{"formula": "HgSe4SiTl2", "sg": "I-42m, No. 121", "case": "biaxially strained by +3% in the (100) plane", "xc": "PBEsol", "volume per atom [Å3/atom]": 27.1}
{"formula": "ordered Sn0.25Ge0.5Si0.25O2", "sg": "P-4, No. 81", "xc": "optB88-vdW", "volume per atom [Å3/atom]": 16.5}
{"formula": "O3V2", "sg": "Immm, No. 71", "xc": "HSE06", "volume per atom [Å3/atom]": 9.7, "expt.": "O3V2 (R-3c): volume 9.86 Å³/atom (diffraction)"}
{"formula": "ordered Mg0.8Zn0.2S0.8Te0.2", "sg": "Imm2, No. 44", "xc": "PET-MAD-S 1.6 (machine-learned potential)", "volume per atom [Å3/atom]": 23.9}
{"formula": "Al3BaZn", "sg": "I-4m2, No. 119", "xc": "HSE06", "volume per atom [Å3/atom]": 23.2}
{"formula": "Ca2IrZn6", "sg": "P-3m1, No. 164", "xc": "PBEsol", "volume per atom [Å3/atom]": 17.4}
{"formula": "AsCaMnPRh", "sg": "Imm2, No. 44", "xc": "PET-OMat-S (machine-learned potential)", "volume per atom [Å3/atom]": 16.7}
{"formula": "Mg3Hg2Te5", "sg": "R3m", "xc": "r2SCAN", "volume per atom [Å3/atom]": 34.5}
{"formula": "Al4Cu2IrPt", "sg": "P3m1, No. 156", "xc": "PBEsol", "volume per atom [Å3/atom]": 14.5}
{"formula": "N5Ta3VZr", "sg": "P3m1, No. 156", "xc": "r2SCAN", "volume per atom [Å3/atom]": 10.6}
{"formula": "CuGa2Pd3", "sg": "P4/mmm, No. 123", "xc": "PBEsol", "volume per atom [Å3/atom]": 13.8}
{"formula": "CoIn2Ir3Zr2", "sg": "C222, No. 21", "case": "biaxially strained by +1% in the (010) plane", "xc": "r2SCAN", "volume per atom [Å3/atom]": 16.8}
{"formula": "MgIn2Se2Te2", "sg": "C2", "xc": "AM05", "volume per atom [Å3/atom]": 32.2}
{"formula": "GeO", "sg": "P2_13, No. 198", "xc": "vdW-DF-cx", "volume per atom [Å3/atom]": 14.5}
{"formula": "LiLu2RuO6", "sg": "P21/c", "case": "-1.6% uniaxial strain along [010]", "xc": "HSE06", "volume per atom [Å3/atom]": 10.9}
{"formula": "CCdHf2", "sg": "R3m, No. 160", "xc": "LDA", "volume per atom [Å3/atom]": 16.7}